Simulation summary

When Fe3RhN (Pm-3m) is measured, the saturation moment per atom is 1.66 μB (powder, saturation magnetisation). When antiperovskite Fe3RhN (space group Pm-3m) is calculated with r²SCAN, the net spin moment is 1.92 μ_B/atom.

When the thallium iron chloride TlFeCl4 (space group P2_1/m) is calculated with r²SCAN+U+rVV10, the largest spin magnetic moment in an atom-centered sphere is 3.89 Bohr magnetons.

We ran r²SCAN on the 119Sn Mössbauer parameters of Ti5Pd6Sn intermetallic (space group Immm) and found that its tin isomer shift referenced to SnO2 or CaSnO3 is 1.55 mm/s, its ΔEQ(Sn) is -0.81 mm/s, its tin electric field gradient (Vzz) is 9.70 ×10²¹ V/m² and its electric field gradient asymmetry η at the tin nucleus is 0.21.

We ran r²SCAN on the gadolinium nickel phosphide GdNiP (space group P6_3/mmc) and found that its ρλ figure of merit along the worst transport axis is 40.7 ×10⁻¹⁶ Ω m² and its current spin polarization is 20 %.